Calculated properties

CsPa3O2N4 (space group P21/m) was studied in r2SCAN+rVV10, where its D_calc equals 9.57 g/cm³, its formation energy ΔE_cp relative to the most competing phases equals 19 meV atom⁻¹ and its cohesive energy per atom equals 7.00 eV per atom.

Ge2 N2 Ti3 (space group P-3m1, no. 164) was studied in r2SCAN, where its bulk elastic modulus equals 179 GPa.

Sr2FeMoO6 (space group Fm-3m) was studied in r2SCAN, where its volume equals 12.3 Å³ per atom. In the lab, Sr2FeMoO6 (I4/mmm) shows a volume of 12.28 Å³/atom (diffraction).

Fe2 O5 P1 (space group Pnma, no. 62) was studied in r2SCAN+U, where its site magnetic moment (max.) equals 3.89 Bohr magnetons, its J_s equals 0.00 T and its energy advantage of parallel spin alignment over the best alternative arrangement equals -81 meV per magnetic atom. Experimentally, it has an ordered moment of 4.22 μB (for Fe, the larger of two iron sites, at 12.1 K).

I18 Pb8 Ru1 Tb18 (space group P-3m1, no. 164) was studied in r2SCAN+rVV10 (remark: 4f moments left out; the magnetic order is undecided), where its absolute value of the spin polarization at E_F equals 10 %.

TlAgZn7Be7S16 (space group Cm) was studied in r2SCANh, where its formation energy from the elements equals -0.96 eV per atom.

Be2SiO4 (space group P-1) was studied in r2SCAN, where its G-modulus equals 101 GPa and its elastic modulus (E) equals 257 GPa. As measured, Be2SiO4 (R-3) has a shear modulus of 98.9 GPa (isotropic average of measured elastic constants).

Within HSE06, Ba12 Hg1 O18 Pt5 (space group P-1, no. 2) is found to have a volume of 17.8 Å³ per atom.